Computed values

formula  symmetry  theory  remark  heat of formation [eV atom⁻¹]  observed
zirconium(IV) silicate (ZrSiO$_{4}$)  P312, No. 149  revPBE  doubtful: it includes the strain energy of another functional's geometry  -2.9  ZrSiO4 (phase not stated): formation enthalpy = -484 kcal/mol (298 K)
WMoSb2  P-6m2  MACE-MPA-0 (machine-learned potential)  -  0.5  -
MnCo$_{4}$Ni$_{3}$  P$\bar{4}$m2, No. 115  DFT (PBEsol)  doubtful: it includes the strain energy of another functional's geometry  0.0  -
LuCdSn  F$\bar{4}$3m, No. 216  optB88-vdW  -  -0.1  -
YScAl$_{2}$O$_{6}$  P$\bar{3}$m1, No. 164  DFT (r2SCAN)  -  -3.6  -
aluminium nitride (AlN)  P6$_{3}$/mmc, No. 194  DFT (r2SCAN)  doubtful: it includes the strain energy of another functional's geometry  -1.1  AlN (hexagonal, P63mc): formation enthalpy = -318 kJ/mol (298 K)
KBa$_{4}$Fe$_{10}$As$_{10}$  I4/m, No. 87  DFT (PBE)  -  -0.5  -
GeHfCSn  R3m, No. 160  DFT (LDA)  -  0.2  -
hafnium germanate (HfGeO$_{4}$)  I$\bar{4}$m2, No. 119  MS2  -  -2.7  -
Er$_{2}$GdAl$_{2}$  Pnnm, No. 58  PBE+U  -  -0.3  -
Ti$_{3}$N$_{2}$O$_{3}$  Cmc2$_{1}$, No. 36  DFT (PBEsol)  -  -2.4  -
Mg3ZnO4  Cmmm  PBE+D3(BJ)  -  -2.6  -
TiCo$_{2}$Al  P4/mmm, No. 123  DFT (PBE)  doubtful: it includes the strain energy of another functional's geometry  -0.5  TiCo2Al (Fm-3m): formation enthalpy = -220 kJ/mol, or -0.57 eV/atom (powder, 298 K, high-temperature direct synthesis calorimetry)
NdCo2Cd10  Cmcm  DFT (PBE)  -  0.0  -
CdPbO$_{2}$  P4mm, No. 99  DFT (LDA)  doubtful: it includes the strain energy of another functional's geometry  -1.0  -
Fe$_{4}$Ni  Fmmm, No. 69  PET-OMat-S (machine-learned potential)  -  0.0  -
InNbC$_{2}$  P6$_{3}$mc, No. 186  PET-OMat-S+D3(BJ) (machine-learned potential)  -  0.6  -
Au$_{3}$Ag$_{2}$  P4/mmm, No. 123  PET-OMat-S (machine-learned potential)  -  0.0  -
ordered Zr$_{0.5}$Ti$_{0.5}$C  P4/mmm, No. 123  PW91  -  -0.8  -
Pb2ZrTiO6  Amm2  RPBE  doubtful: it includes the strain energy of another functional's geometry  -2.2  -
ordered GaTe$_{0.25}$Se$_{0.75}$  P3m1, No. 156  DFT (PBEsol)  doubtful: it includes the strain energy of another functional's geometry  -0.5  -
YScGaN$_{3}$  C2/m, No. 12  MS2  doubtful: it includes the strain energy of another functional's geometry  -1.2  -
BAlAsSb  R3m, No. 160  rSCAN  -  0.3  -
ordered Rb$_{1.5}$K$_{1.5}$AgO  P$\bar{4}$m2, No. 115  MACE-MPA-0 (machine-learned potential)  -  -0.6  -
MnFe$_{2}$Pt$_{2}$Co$_{7}$  Pmm2, No. 25  DFT (PBE)  -  -0.1  -
HgMgSeTe  P4/mmm  PET-OMat-S (machine-learned potential)  -  -0.5  -
sodium bismuth disulfide (NaBiS$_{2}$)  Fdd2, No. 43  MACE-MPA-0 (machine-learned potential)  -  -0.7  -
InB2AlN4  P3m1  PET-OMAD-S (machine-learned potential)  -  -0.5  -
Ag$_{2}$In  P6$_{3}$/mmc, No. 194  optB88-vdW  doubtful: it includes the strain energy of another functional's geometry  0.0  -
ordered Sr$_{0.5}$Ca$_{0.5}$HfO$_{3}$  Fm$\bar{3}$m, No. 225  DFT (PBEsol)  -  -3.4  -
BaAu4As2  R-3m  MACE-MPA-0 (machine-learned potential)  -  -0.3  -
HfMoC2  R-3m  RPBE  doubtful: it includes the strain energy of another functional's geometry  -0.5  -